In experiments on bulk Si3N4 (amorphous), the band gap is 5.0 eV (stoichiometric). When β-silicon nitride (0001) (7.3 Å film) is calculated with r2SCAN+D3(BJ), the theoretical band gap is 2.41 eV.
Measurements on CuInSe2 (I-42d) find a band gap of 1.06 eV (chalcopyrite, direct). When chalcopyrite CuInSe2 (I-42d) is calculated with HSE06, the theoretical band gap is 0.62 eV.
Experiment gives InTe (P63/mmc) a band gap of 1.8 eV (film, 2 layers, scanning tunnelling spectroscopy). When a sheet of InTe (P63/mmc) (2 layers) is calculated with HSE06, the theoretical band gap is 1.55 eV.
Experiment gives bulk Mo3InTe3 (P63/m) a band gap of 0 eV (a metal, no gap). When Mo3InTe3 (0001) (P6_3/m, No. 176) (4.6 Å film) is calculated with HSEsol (remark: doubtful: the step to a band edge, which was taken from another method's bands, may not hold here), the theoretical band gap is 0.00 eV.